Q: What does PBEsol give for W substituting for Ta (site 1 of 2) in LaYTa2O8 in P2 (1 in 4)?
A: The theoretical widest gap near the Fermi level is 3.050 eV and the theoretical gap between filled and empty levels is 0.072 eV.

Q: What does PET-OMat-S (machine-learned potential) give for Li₄Si₂PN₃ in Amm2, orthorhombic?
A: The volume is 17 Å³/atom.

Task: estimate the r2SCAN result for a two-dimensional (2D) nanosheet of zirconium diselenide (ZrSe₂).
Answer: electron affinity 5.2 eV

Q: What does rSCAN give for the (0001) facet of indium (In) in P6₃/mmc, hexagonal (film 8.1 angstroms in thickness)?
A: The work function is 4.1 eV.
Experimentally, In (I4/mmm) has a work function of 4.09 eV (polycrystal, photoelectric effect).

Q: What does HSE06@PBE give for a two-dimensional (2D) nanosheet of Bi₂Te₂Se in R3̄m, rhombohedral (2-layer slab)?
A: The theoretical band gap is 0.7 eV.
Experiment gives bulk Bi2Te2Se (kawazulite, rhombohedral tetradymite-type, R-3m) a band gap of 0.3 eV (single crystal, 295 K, infrared reflectance with Kramers-Kronig analysis).

Q: What does LDA give for the (100) facet of TaMnGe₄ in C2/m, monoclinic (film 12.2 angstroms in thickness)?
A: The density of states within about 0.2 eV of the Fermi level is 0.634 states/eV per atom, the spin polarisation near the Fermi level is 12.92 % and the largest spin moment on one atom is 1.255 μB.

Q: What does PBE give for neutral V_{Mg} in YMgBiSb in P4/nmm, tetragonal (32-atom host supercell, chemical potentials taken from the elemental phases)?
A: The formation energy is -0.2 eV.

Q: What does PBEsol give for Co_{Mn} in MnFeTi₂O₆ in R3, rhombohedral (1 of 4 replaced)?
A: The lattice constant a is 4.999 Å, the lattice constant c is 13.88 Å, the mean distance from the doped site to its 6 nearest neighbours is 2.048 Å and the change in volume per atom is -1.047 %.

Task: estimate the PBE result for Sr₂TiSnO₆ in Fm3̄m, cubic.
Answer: volume 13 Å³/atom

Task: estimate the PBE result for GeBi2Sb2Te7 in P3m1 (remark: doubtful: it includes the strain energy of another functional's geometry).
Answer: formation energy -0.2 eV/atom

Q: What does LDA give for a two-dimensional (2D) nanosheet of Ta₃CrSe₈?
A: The density of states within about 0.4 eV of the Fermi level is 0.379 states/eV per atom, the spin polarisation near the Fermi level is -9.91 % and the largest spin moment on one atom is 1.585 μB.

Task: estimate the PBE0@PBE result for a two-dimensional (2D) nanosheet of lead tetrafluoride (PbF₄) in I4/mmm, tetragonal (1L).
Answer: theoretical smallest direct gap 5.832 eV

Task: estimate the PBEsol result for the (100) surface of RbCuTe in P4/nmm (7.1 Å film).
Answer: ionization potential 3.1 eV

Q: What does PBE give for Ga₂AlAsSb₂ in Imm2, orthorhombic (remark: without LO-TO splitting)?
A: The highest zone-center phonon is 328 cm-1.

Q: What does HSE06@PBE give for the (100) facet of BaSrF₄ in P4/nmm, tetragonal (film 6.3 angstroms in thickness)?
A: The electron affinity is 0.8 eV.

Q: What does PBEsol give for Pb_{Cu} in cuprite cuprous oxide (1 of 16 replaced)?
A: The theoretical widest gap near the Fermi level is 0.605 eV and the theoretical gap between filled and empty levels is 0.000 eV.
In experiments on undoped Cu2O (cuprite, Pn-3m), the band gap is 2.17 eV.

Q: What does PBE give for neutral V_{Ge} (next to 3 Ge and 1 Si) in Sn₃SiGe₄ in P3m1, trigonal (32-site supercell)?
A: The mean outward shift of the defect site's first shell of neighbours is -0.276 Å and the largest shift of a host atom is 0.300 Å.

Q: What does PBEsol give for the (010) facet of monoclinic gallium(III) selenide (film 5.8 angstroms in thickness)?
A: The theoretical smallest direct gap is 1.624 eV.
Experimentally, bulk Ga2Se3 (β, Cc) has a band gap of 1.98 eV (300 K, electrical).

Task: estimate the r2SCAN+D3(BJ) result for a neutral S-on-Se antisite in WZrS3Se in P3m1 (24-atom cell, from the pure elements).
Answer: formation energy -0.4 eV

Task: estimate the PBE result for Au in Fm-3m.
Answer: bulk modulus 140 GPa
Measurements on it find a bulk modulus of 180 GPa (fcc).

Q: What does PBE+D3 give for the (112̄0) facet of CSi₃ in R3m, rhombohedral (film 6.8 angstroms in thickness)?
A: The density of states within about 0.2 eV of the Fermi level is 0.263 states/eV per atom.

Task: estimate the PBEsol result for In₂AlGa₂As₅ in P1, triclinic.
Answer: density 5.166 g/cm³, mean distance to the nearest neighbour 2.490 Å, lattice constant a 5.836 Å, lattice constant b 7.125 Å, lattice constant c 7.152 Å and mean distance from Ga to its 4 nearest neighbours 2.461 Å

Q: What does PBEsol give for the (001) facet of tetragonal tungsten disilicide in I4/mmm, tetragonal (film 11.7 angstroms in thickness)?
A: The mean distance to the nearest neighbour is 2.561 Å, the distance between the film's outermost nuclei is 10.29 Å and the shortest distance between two atoms is 2.532 Å.

Q: What does PBEsol give for neutral Scᵢ in Sc₂YInO₆ in R3, rhombohedral (40-atom host supercell, chemical potentials taken from the elemental phases)?
A: The formation energy is 1.3 eV.